DFT results

Within DFT-r2SCAN, the (0001) surface plane of lead zirconium nitride (Pb4Zr9N6) [#166] (remark: on (0001), next to Pb) is found to have a H2O dissociation barrier starting from the gas-phase molecule at the r2SCAN level of 1.87 eV, a H2O dissociation barrier relative to the adsorbed molecule at the r2SCAN level of 1.97 eV, a DFT-r2SCAN transition-state energy for bond cleavage in H2O of 1.87 eV and a H2O dissociated-state energy with the fragments next to each other (r2SCAN meta-GGA) of 1.56 eV.

actinium aluminum vanadium oxide (Ac2AlVO6) [#139] (element: V) was studied in PBEsol+U+V, where its average linear-response Hubbard U equals 5.88 eV, its linear-response inter-site V averaged over the ligands equals 0.83 eV and its d-projected weight at the valence-band maximum (VBM) within PBEsol+U+V equals 46 %.

Within r2SCAN+rVV10, Cs3FTe [#221] is found to have a shear modulus G of 11 GPa and a Young's modulus E of 29 GPa.

Ca16O32PbSi7 [#6] was studied in PBE0, where its calculated energy band gap equals 5.01 eV.

thorium technetium germanide (ThTc4Ge2) [#58] was studied in RPBE (remark: −1.26 eV on another face), where its N adsorption energy (RPBE) equals -0.99 eV.

The (21-31) surface of SrZn5 [P6/mmm] was studied in DFT-r2SCAN, where its E_surf equals 0.95 J m⁻².

the SbTe2Zn3(150) surface [#36] was studied in r2SCAN+rVV10 (remark: perhaps lowered by a distortion), where its E_surf equals 0.38 J m⁻².

Within DFT-HSE06, Cu2SiSe3 [P1] is found to have a calculated smallest valence-to-conduction band separation at the same k-point of 1.31 eV, a calculated E_g^SOC of 1.29 eV, a density of 5.16 g/cm³ and an energy above the convex hull of competing phases of -16 meV atom⁻¹. Measurements on Cu2SiSe3 (β, monoclinic, Cc) find a density of 5.15 g/cm³.

Within r2SCANh, magnesium nickel oxide (Mg3NiO4) [#8] is found to have a calculated smallest valence-to-conduction band separation at the same k-point of 3.26 eV, a density of 3.45 g/cm³ and an energy above the convex hull of competing phases of 228 meV atom⁻¹.

actinium palladium oxide (Ac2Pd2O7) [#227] was studied in DFT-r2SCAN, where its magnetic moment per atom equals 0.00 μ_B/atom.

Within DFT-r2SCAN, interstitial H in Pt3InGe5 [Imm2] is found to have a H binding energy (one added atom) of -0.84 eV, a relaxation volume of one H interstitial of 7.7 Å3 and a change in total magnetic moment of the cell on adding one H atom of 0.00 Bohr magnetons.

The (011) surface of BaPd3Si [Imma] was studied in RPA, on RPBE's structures, where its RPA adsorption energy of H equals -0.90 eV, its RPA adsorption energy of CO equals -1.42 eV and its RPA relative adsorption energy E_ad(H) − E_ad(CO) equals 0.52 eV.

Within DFT-r2SCAN, Mn4AlSi3N8 [P1] is found to have a shear modulus G of 87 GPa and a Young's modulus E of 227 GPa.

Within DFT-r2SCAN, the (112) surface of LaNiGa3 [I4mm] (remark: on the Ni side of (112), with the saddle 0.24 eV below the gas) is found to have a H2O dissociation barrier starting from the gas-phase molecule at the r2SCAN level of 0.00 eV.

H_i in silver copper vanadium telluride (AgCu2VTe4) [#111] was studied in r2SCAN+rVV10, against HSE06's band edges, where its depth of the donor charge transition level from the CBM equals 0.62 eV, its acceptor level above the VBM equals 0.51 eV, its deepest defect energy level (above the VBM or below the CBM, whichever is closer) equals 0.51 eV and its formation energy of H_i⁺ at the VBM equals 1.39 eV.

zincblende AsGa was studied in DFT-HSE06, where its formation energy equals -0.45 eV atom⁻¹. In the lab, it shows a formation enthalpy of -71 kJ/mol, or -0.368 eV/atom (298 K).

Cu2ZnSiTe4 [Pmn21] was studied in DFT-HSE06, where its average volume per atom equals 26.9 Å³ per atom.

The (331) surface plane of ScCu4Au intermetallic [#216] was studied in DFT-r2SCAN, where its E_surf equals 1.74 J m⁻².

Within DFT-HSE06, Ag14Sb12O37 [P1] is found to have a calculated energy band gap of 1.01 eV.

Within DFT-r2SCAN, YB2C2 [Pbam] is found to have an incompressibility of 188 GPa. In experiments on YB2C2 (P4/mbm), the bulk modulus is 116 GPa (polycrystal).

indium oxide (InO) [#139] was studied in rev-vdW-DF2, where its density equals 5.87 g/cm³ and its energy above the convex hull of competing phases equals 15 meV atom⁻¹.

Within DFT-r2SCAN, LaAu3O6 [P21/m] is found to have a density of 9.62 g/cm³, an energy above the convex hull of competing phases of -46 meV atom⁻¹ and a cohesion energy of 4.29 eV atom⁻¹.

Within DFT-r2SCAN, NiPt2Bi3 intermetallic [#194] is found to have a shear modulus G of 33 GPa and a Young's modulus E of 91 GPa.

Within DFT-r2SCAN, As2HfO7 [#14] is found to have a magnetic moment per atom of 0.00 μ_B/atom.